When Sn (I41/amd) is measured, the shear modulus is 20 GPa. When Sn (β, I41/amd) is measured, the Young's modulus is 50 GPa (298 K). PET-OMAD-S (machine-learned potential) gives bct tin in #139 a Hill shear modulus of 7.95 GPa, a Young's modulus (Voigt–Reuss–Hill average) of 22.70 GPa, an elastic tensor component C11 of 67.62 GPa, an elastic tensor component C12 of 53.24 GPa, an elastic tensor component C13 of 49.13 GPa and an elastic tensor component C33 of 51.50 GPa.

MACE-MPA-0 (machine-learned potential) gives Na12Au2CuAgO8 in #38 a Hill shear modulus of 15.59 GPa, a Young's modulus (Voigt–Reuss–Hill average) of 41.02 GPa, a highest Gamma-point phonon wavenumber of the calculated cell of 610.1 cm-1 and an alloy formation enthalpy from the Cmmm parent compounds Na6AuCuO4 and Na6AuAgO4 of 1.167 meV/atom.

Experiment gives AlAs (F-43m) a shear modulus of 44 GPa and a Young's modulus of 116 GPa. PET-MAD-S 1.6 (machine-learned potential) gives wurtzite AlAs in P63mc a Hill shear modulus of 39.75 GPa, a Young's modulus (Voigt–Reuss–Hill average) of 100.1 GPa, an elastic tensor component C11 of 128.8 GPa, an elastic tensor component C12 of 46.61 GPa, an elastic tensor component C13 of 31.11 GPa and an elastic tensor component C33 of 147.6 GPa.

PET-MAD-S 1.6 (machine-learned potential) gives Ge5SiN8 in I-4 a Hill shear modulus of 117.6 GPa, a Young's modulus (Voigt–Reuss–Hill average) of 299.3 GPa, an elastic tensor component C11 of 307.0 GPa, an elastic tensor component C12 of 175.2 GPa, an elastic tensor component C13 of 174.6 GPa and an elastic tensor component C33 of 313.3 GPa.

MACE-MPA-0 (machine-learned potential) predicts that Ti3NbSi8 in #38 has a Hill shear modulus of 96.51 GPa, a Young's modulus (Voigt–Reuss–Hill average) of 238.9 GPa and a Voigt-Reuss-Hill Poisson ratio ν_VRH of 0.238.

PBE predicts that In2GaAlSb4 in #8 has a Hill shear modulus of 23.07 GPa, a Young's modulus (Voigt–Reuss–Hill average) of 58.33 GPa, a highest Gamma-point phonon wavenumber of the calculated cell of 290.4 cm-1, an alloy formation enthalpy from the Cm parent compounds Ga3AlSb4 and In3AlSb4 of 3.352 meV/atom, a Voigt-Reuss-Hill Poisson ratio ν_VRH of 0.264 and a Vickers hardness HV from an empirical formula of 3.484 GPa.

When HgSe (F-43m) is measured, the shear modulus is 14.8 GPa (isotropic average of measured elastic constants), the C11 is 62.2 GPa (ultrasonic wave velocities), the C12 is 46.4 GPa (ultrasonic), the C44 is 22.01 GPa (300 K, 10 MHz ultrasonic pulse-echo) and the Poisson's ratio is 0.361 (isotropic average of measured elastic constants). r2SCAN+D3(BJ)-ATM gives zinc-blende mercury selenide in #216 (remark: doubtful) a Hill shear modulus of 12.13 GPa, a Young's modulus (Voigt–Reuss–Hill average) of 33.79 GPa, an elastic tensor component C11 of 60.07 GPa, an elastic tensor component C12 of 48.41 GPa, an elastic tensor component C44 of 19.73 GPa and a Voigt-Reuss-Hill Poisson ratio ν_VRH of 0.392.

MACE-MPA-0 (machine-learned potential) gives Co4HfZrSiGe3 in #38 a Hill shear modulus of 73.66 GPa, a Young's modulus (Voigt–Reuss–Hill average) of 193.1 GPa, a highest Gamma-point phonon wavenumber of the calculated cell of 399.8 cm-1 and an alloy formation enthalpy from the Cmmm parent compounds Co4HfZrSi4 and Co4HfZrGe4 of 0.749 meV/atom.

SevenNet-l3i5 (machine-learned potential) predicts that InGaSb2 in #156 has a Hill shear modulus of 14.42 GPa, a Young's modulus (Voigt–Reuss–Hill average) of 37.99 GPa, an elastic tensor component C11 of 57.52 GPa, an elastic tensor component C12 of 27.41 GPa, an elastic tensor component C13 of 21.31 GPa and an elastic tensor component C33 of 56.60 GPa.

PET-OMAD-S (machine-learned potential) predicts that Mg2SnSiN4 in #7 has a Hill shear modulus of 76.84 GPa, a Young's modulus (Voigt–Reuss–Hill average) of 195.9 GPa, a highest Gamma-point phonon wavenumber of the calculated cell of 813.2 cm-1, a Voigt-Reuss-Hill Poisson ratio ν_VRH of 0.274, a polycrystalline longitudinal sound velocity of 7.616 km s⁻¹ and a polycrystalline transverse sound velocity of 4.247 km s⁻¹.

PET-OMAD-S (machine-learned potential) predicts that Ta3NbV2N6 in #143 has a Hill shear modulus of 167.8 GPa, a Young's modulus (Voigt–Reuss–Hill average) of 423.3 GPa, a highest Gamma-point phonon wavenumber of the calculated cell of 724.0 cm-1 and an alloy formation enthalpy from the P31m parent compounds TaNbN2 and TaVN2 of 4.309 meV/atom.

MACE-MPA-0+D3(BJ) (machine-learned potential) gives Li2TaNbO6 in #148 a Hill shear modulus of 96.51 GPa, a Young's modulus (Voigt–Reuss–Hill average) of 237.5 GPa, an elastic tensor component C11 of 275.2 GPa, an elastic tensor component C12 of 61.59 GPa, an elastic tensor component C13 of 98.95 GPa and an elastic tensor component C33 of 253.2 GPa.

PET-MAD-S 1.6 (machine-learned potential) predicts that AuCuAl2 in #11 has a Hill shear modulus of 40.62 GPa, a Young's modulus (Voigt–Reuss–Hill average) of 107.5 GPa, a Voigt-Reuss-Hill Poisson ratio ν_VRH of 0.323, a polycrystalline longitudinal sound velocity of 4.300 km s⁻¹, a polycrystalline transverse sound velocity of 2.200 km s⁻¹ and a ΘD (elastic) of 294.0 K.

PBEsol predicts that Mg3Zn2O5 in R-3m has a Hill shear modulus of 94.67 GPa, a Young's modulus (Voigt–Reuss–Hill average) of 239.2 GPa, an elastic tensor component C11 of 311.6 GPa and an elastic tensor component C12 of 100.4 GPa.

PET-OMat-S (machine-learned potential) predicts that CoNiAl2 in Pmma has a Hill shear modulus of 48.37 GPa, a Young's modulus (Voigt–Reuss–Hill average) of 132.2 GPa, a Voigt-Reuss-Hill Poisson ratio ν_VRH of 0.366, a polycrystalline longitudinal sound velocity of 6.168 km s⁻¹, a polycrystalline transverse sound velocity of 2.835 km s⁻¹ and a ΘD (elastic) of 417.3 K.

SevenNet-l3i5 (machine-learned potential) predicts that In3GaP2Sb2 in #42 has a Hill shear modulus of 22.92 GPa, a Young's modulus (Voigt–Reuss–Hill average) of 59.22 GPa, a highest Gamma-point phonon wavenumber of the calculated cell of 309.6 cm-1 and an alloy formation enthalpy from the P-4m2 parent compounds Ga2PSb and In2PSb of -10.95 meV/atom.

PBE+D3(BJ) gives InGa3Te2Se2 in P3m1 a Hill shear modulus of 17.25 GPa, a Young's modulus (Voigt–Reuss–Hill average) of 42.90 GPa, an elastic tensor component C11 of 72.85 GPa and an elastic tensor component C12 of 20.59 GPa.

PET-OMAD-S (machine-learned potential) predicts that Y9ScIn2N12 in #12 has a Hill shear modulus of 105.7 GPa, a Young's modulus (Voigt–Reuss–Hill average) of 261.5 GPa, a highest Gamma-point phonon wavenumber of the calculated cell of 576.3 cm-1, an alloy formation enthalpy from the R-3m parent compounds Y3ScN4 and Y3InN4 of 6.111 meV/atom, a Voigt-Reuss-Hill Poisson ratio ν_VRH of 0.236 and a polycrystalline longitudinal sound velocity of 6.990 km s⁻¹.

GFN1-xTB (tight binding) predicts that AlGa5P3As3 in Cm has a Hill shear modulus of 32.45 GPa, a Young's modulus (Voigt–Reuss–Hill average) of 83.13 GPa, a highest Gamma-point phonon wavenumber of the calculated cell of 379.8 cm-1, an alloy formation enthalpy from the R3m parent compounds Al2PAs and Ga2PAs of -19.71 meV/atom, a Voigt-Reuss-Hill Poisson ratio ν_VRH of 0.281 and a Vickers hardness HV from an empirical formula of 4.900 GPa.

PET-OMat-S (machine-learned potential) predicts that HfSiC2 in #186 has a Hill shear modulus of 45.70 GPa, a Young's modulus (Voigt–Reuss–Hill average) of 125.0 GPa, an elastic tensor component C11 of 255.2 GPa, an elastic tensor component C12 of 89.44 GPa, an elastic tensor component C13 of 119.7 GPa and an elastic tensor component C33 of 244.2 GPa.

PET-OMat-S (machine-learned potential) gives TaNb3PN3 in #6 a Hill shear modulus of 156.5 GPa, a Young's modulus (Voigt–Reuss–Hill average) of 392.2 GPa, a highest Gamma-point phonon wavenumber of the calculated cell of 530.8 cm-1, an alloy formation enthalpy from the Pmm2 parent compounds TaNb3N4 and TaNb3P4 of 214.5 meV/atom, a Voigt-Reuss-Hill Poisson ratio ν_VRH of 0.253 and a polycrystalline longitudinal sound velocity of 7.266 km s⁻¹.

PBE gives BaSrZr2O6 in Fm-3m a Hill shear modulus of 91.49 GPa, a Young's modulus (Voigt–Reuss–Hill average) of 228.4 GPa, a highest Gamma-point phonon wavenumber of the calculated cell of 792.6 cm-1, a Voigt-Reuss-Hill Poisson ratio ν_VRH of 0.248, a polycrystalline longitudinal sound velocity of 6.977 km s⁻¹ and a polycrystalline transverse sound velocity of 4.036 km s⁻¹.

PET-MAD-S 1.6 (machine-learned potential) gives PdAu2Cu5 in #123 a Hill shear modulus of 50.39 GPa, a Young's modulus (Voigt–Reuss–Hill average) of 134.9 GPa, an elastic tensor component C11 of 194.1 GPa, an elastic tensor component C12 of 108.7 GPa, an elastic tensor component C13 of 121.1 GPa and an elastic tensor component C33 of 164.5 GPa.

MACE-MPA-0 (machine-learned potential) gives Au4In4Sn3Sb in #6 a Hill shear modulus of 13.41 GPa, a Young's modulus (Voigt–Reuss–Hill average) of 37.48 GPa, a highest Gamma-point phonon wavenumber of the calculated cell of 130.3 cm-1, an alloy formation enthalpy from the Amm2 parent compounds AuInSn and AuInSb of -2.349 meV/atom, a Voigt-Reuss-Hill Poisson ratio ν_VRH of 0.397 and a polycrystalline longitudinal sound velocity of 2.911 km s⁻¹.

MACE-MPA-0 (machine-learned potential) predicts that Ti2CoNiSi2 in #31 has a Hill shear modulus of 83.20 GPa and a Young's modulus (Voigt–Reuss–Hill average) of 215.5 GPa.

PET-MAD-S 1.6 (machine-learned potential) gives Ti3WCu4 in I4mm a Hill shear modulus of 54.63 GPa, a Young's modulus (Voigt–Reuss–Hill average) of 146.3 GPa, a highest Gamma-point phonon wavenumber of the calculated cell of 295.7 cm-1 and an alloy formation enthalpy from the P4/nmm parent compounds TiCu and WCu of -0.030 meV/atom.

PET-OMat-S (machine-learned potential) gives TiMnSi2 in #31 a Hill shear modulus of 80.95 GPa and a Young's modulus (Voigt–Reuss–Hill average) of 205.4 GPa.

MACE-MPA-0 (machine-learned potential) gives Zn12SeSTe10 in #1 a Hill shear modulus of 21.17 GPa, a Young's modulus (Voigt–Reuss–Hill average) of 55.22 GPa, a highest Gamma-point phonon wavenumber of the calculated cell of 257.6 cm-1, an alloy formation enthalpy from the C2 parent compounds Zn6SeTe5 and Zn6STe5 of -0.093 meV/atom, a Voigt-Reuss-Hill Poisson ratio ν_VRH of 0.304 and a polycrystalline longitudinal sound velocity of 3.770 km s⁻¹.

PET-MAD-S 1.6 (machine-learned potential) gives HfNb2CN2 in P-3m1 a Hill shear modulus of 122.3 GPa, a Young's modulus (Voigt–Reuss–Hill average) of 317.9 GPa, an elastic tensor component C11 of 432.6 GPa, an elastic tensor component C12 of 180.0 GPa, an elastic tensor component C13 of 195.4 GPa and an elastic tensor component C33 of 375.2 GPa.

SevenNet-l3i5 (machine-learned potential) predicts that TaV3Zr4C4N4 in #156 has a Hill shear modulus of 87.18 GPa, a Young's modulus (Voigt–Reuss–Hill average) of 233.8 GPa, an elastic tensor component C11 of 349.3 GPa, an elastic tensor component C12 of 163.6 GPa, an elastic tensor component C13 of 166.3 GPa and an elastic tensor component C33 of 566.2 GPa.

rigid-ion Morse (force field) gives cobalt metastannate (CoSnO3) in #161 (remark: not the ground state) a Hill shear modulus of 95.63 GPa, a Young's modulus (Voigt–Reuss–Hill average) of 242.5 GPa, an elastic tensor component C11 of 298.9 GPa, an elastic tensor component C12 of 107.5 GPa, an elastic tensor component C13 of 115.7 GPa and an elastic tensor component C33 of 293.4 GPa.

SevenNet-0 (machine-learned potential) predicts that In6AlGaN8 in #8 has a Hill shear modulus of 56.97 GPa, a Young's modulus (Voigt–Reuss–Hill average) of 149.3 GPa, a highest Gamma-point phonon wavenumber of the calculated cell of 607.2 cm-1 and an alloy formation enthalpy from the Pm parent compounds In3GaN4 and In3AlN4 of -0.902 meV/atom.